Simulation summary

| compound | symmetry | system | theory | result | experiment |
|---|---|---|---|---|---|
| InGa₂AlAs₄ | P4̄2m, #111 | tin substituting for indium, 1 out of 4 | r2SCAN meta-GGA | a-axis length 5.797 Å; c 5.805 Å; avg. dopant–NN distance (4 neighbors) 2.625 Å; per-atom volume change ΔV/V_0 1.053 % | - |
| Sc₅AsTe₅ | C2/m, #12 | - | r2SCAN meta-GGA | a-axis length 12.94 Å; unit-cell parameter b 5.806 Å; c 8.164 Å; theoretical density 5.360 g/cc; mean nearest-neighbour distance 2.813 Å; angle between the a and c axes of the conventional cell 108.7 degrees | - |
| Fe₂Co₂PtNi | P3m1, #156 | - | r2SCAN meta-GGA | a-axis length 4.064 Å; c 5.056 Å | - |
| D022 TaPd₃ | I4/mmm, #139 | titanium substituting for tantalum, 1 out of 9 | r2SCAN meta-GGA | a-axis length 3.895 Å; c 7.987 Å; avg. dopant–NN distance (12 neighbors) 2.779 Å; per-atom volume change ΔV/V_0 -0.245 % | - |
| L12-ordered CoPt₃ | - | - | r2SCAN meta-GGA | a-axis length 3.870 Å; theoretical density 18.46 g/cc; mean nearest-neighbour distance 2.737 Å; smallest interatomic separation 2.737 Å | a = 3.831 Å (diffraction) |
| Zr₂AuAg | I4/mmm, #139 | - | r2SCAN meta-GGA | a-axis length 4.280 Å; c 8.494 Å | - |
| L12 TaRh₃ | - | lithium substituting for rhodium, 1 out of 24 | r2SCAN meta-GGA | a-axis length 3.861 Å; avg. dopant–NN distance (12 neighbors) 2.727 Å; per-atom volume change ΔV/V_0 -0.217 % | - |
| CuBS₂ | I4̄2d, #122 | mercury substituting for copper, 1 out of 8 | r2SCAN meta-GGA | a-axis length 5.092 Å; c 8.959 Å; avg. dopant–NN distance (4 neighbors) 2.532 Å; per-atom volume change ΔV/V_0 3.179 % | - |
| InAl5P6 | C222 | - | r2SCAN meta-GGA | a-axis length 5.540 Å; unit-cell parameter b 16.61 Å; c 5.541 Å | - |
| Cs₂LiBiCl₆ | Fm3̄m, #225 | zirconium substituting for bismuth, 1 out of 4 | r2SCAN meta-GGA | a-axis length 10.53 Å; avg. dopant–NN distance (6 neighbors) 2.563 Å; per-atom volume change ΔV/V_0 -1.603 % | - |
| Co₄PtNi₃ | R3m, #160 | - | r2SCAN meta-GGA | a-axis length 2.543 Å; c 49.13 Å | - |
| Pt₂CuAl | P4/mmm, #123 | calcium substituting for platinum, 1 out of 16 | r2SCAN meta-GGA | a-axis length 4.003 Å; c 3.520 Å; avg. dopant–NN distance (12 neighbors) 2.815 Å; per-atom volume change ΔV/V_0 2.567 % | - |
| Hf6O | P-31m | - | r2SCAN meta-GGA | a-axis length 5.553 Å; c 5.099 Å | - |
| FeRh2Al3 | P4/mmm | - | r2SCAN meta-GGA | a-axis length 2.930 Å; c 8.807 Å | - |
| A15 V₃Au | Pm3̄n, #223 | - | DFT (PBEsol) | a-axis length 4.806 Å | a = 4.88 Å (A15) |
| CdIn2O4 | I41/amd | W substituting for Cd, 1 in 4 | r2SCAN meta-GGA | a-axis length 6.531 Å; c 9.276 Å; avg. dopant–NN distance (4 neighbors) 1.956 Å; per-atom volume change ΔV/V_0 1.621 % | - |
| ZrTa₂N | P4/nmm, #129 | oxygen substituting for nitrogen, 1 out of 8 | r2SCAN meta-GGA | a-axis length 3.321 Å; c 11.16 Å; avg. dopant–NN distance (6 neighbors) 2.333 Å; per-atom volume change ΔV/V_0 -0.117 % | - |
| Zr₅Si₄ | P6₃/mcm, #193 | arsenic substituting for silicon (13-fold site), 1 out of 16 | r2SCAN meta-GGA | a-axis length 8.229 Å; c 5.643 Å; avg. dopant–NN distance (13 neighbors) 3.076 Å; per-atom volume change ΔV/V_0 0.017 % | - |
| HfZrSnS₆ | - | bismuth substituting for tin in a sheet, 1 out of 4 | r2SCAN meta-GGA | a-axis length 6.408 Å; vertical height h between the lowest and highest atoms 2.945 Å; avg. dopant–NN distance (6 neighbors) 2.707 Å; change in the in-plane area per atom 1.072 % | - |
| Hf₅Zn | Cmmm, #65 | - | r2SCAN meta-GGA | a-axis length 4.379 Å; unit-cell parameter b 13.02 Å; c 4.366 Å | - |
| kesterite Cu₂ZnSnSe₄ | I4̄, #82 | molybdenum substituting for tin, 1 out of 4 | r2SCAN meta-GGA | a-axis length 5.680 Å; c 11.31 Å; avg. dopant–NN distance (4 neighbors) 2.457 Å; per-atom volume change ΔV/V_0 -1.265 % | - |
| UNi₄Zn | F4̄3m, #216 | indium substituting for zinc, 1 out of 4 | r2SCAN meta-GGA | a-axis length 6.833 Å; avg. dopant–NN distance (16 neighbors) 2.894 Å; per-atom volume change ΔV/V_0 1.843 % | - |
| CsLaPbF₆ | P321, #150 | - | r2SCAN meta-GGA | a-axis length 6.820 Å; c 7.697 Å; theoretical density 6.353 g/cc; mean nearest-neighbour distance 2.466 Å; mean separation ⟨d⟩ between lead and its 6 closest neighbors 2.520 Å | - |
| Sc₆ZnIn | P4/mmm, #123 | - | r2SCAN meta-GGA | a-axis length 4.465 Å; c 8.885 Å | - |